First-principles data

When unstrained KO3Br (R3m) is measured, a = 6.01, c = 8.162 Å (295 K, powder X-ray diffraction). When unstrained KO3Br (hexagonal, R3m) is measured, the density is 3.27 g/cm³ (298 K). When rhombohedral KO3Br (R3m, #160) (+3.6% isotropic strain within the (0001) plane) is calculated with r²SCAN, the lattice constant a is 6.170 Å, the density is 3.215 g/cm³, the mean distance to the nearest neighbour is 1.927 Å, the shortest distance from K to its first shell of neighbours is 2.941 Å, the longest distance from K to its first shell of neighbours is 3.136 Å and the strain normal to the (0001) plane is -4.215 %.

In the lab, BP (F-43m) shows an electron mass of 0.67 m_e (zincblende, 300 K). We ran LDA+SOC on c-BP and found that its electron effective mass is 0.31 electron masses.